First-principles data

HgHBr [P1]; HSE06+D3(BJ); volume: 25 Å³ per atom
InAuSb2 [P-4m2]; WC; density of states within about 0.2 eV of the Fermi level: 0.502 states/eV per atom
ordered Sr0.25Ba0.75S [P4/mmm]; PET-OMAD-S (machine-learned potential); bulk modulus: 44 GPa
defect stannite ZnIn2Se4; DFT-PBEsol; theoretical band gap: 0.8 eV [observed: ZnIn2Se4 (I-42m): band gap = 1.86 eV (film, 10 K, optical absorption)]